formula & symmetry & case & expt. & theory & remark & result \\
\hline
ScS & P63/mmc & - & ScS (Fm-3m): formation enthalpy = -413 kJ/mol (powder, 298 K, mass-loss Knudsen effusion) & PBEsol & - & E_form -2.03 eV atom⁻¹ \\
Ca4 La1 Te5 & R-3m, no. 166 & - & - & r2SCAN+rVV10 & - & magnetization M 0.00 μ_B/atom \\
As1 Cu4 K1 S4 & P21, no. 4 & - & - & r²SCAN & - & bulk modulus B 47 GPa \\
Ga1 O2 Sn1 & R-3m, no. 166 & - & - & r²SCAN & with most of the surface rearranged & degree of elongation of the equilibrium particle shape 1; Wulff shape flatness 1.15; largest {hkl} Wulff area fraction 65 %; average surface energy γ_avg of the Wulff particle 0.451 J/m2; formation energy ΔEf for a 5 nm crystallite -1.472 eV atom⁻¹; Wadell sphericity of the Wulff polyhedron 0.88 \\
osmium monosilicide (OsSi) & Pm-3m, no. 221 & (110) face & - & r²SCAN & - & specific surface energy 1.89 J/m2 \\
Al2 Ge2 O7(11-2) & C2/c, no. 15 & - & - & r2SCAN+rVV10 & - & specific surface energy 1.58 J/m2 \\
MgSiSbP & I212121 & - & - & DD-r2SCANH with spin-orbit coupling & - & computed energy band gap 1.37 eV \\
SrCu9Si4 & I4/mcm & (101) surface & - & r²SCAN & - & specific surface energy 1.48 J/m2 \\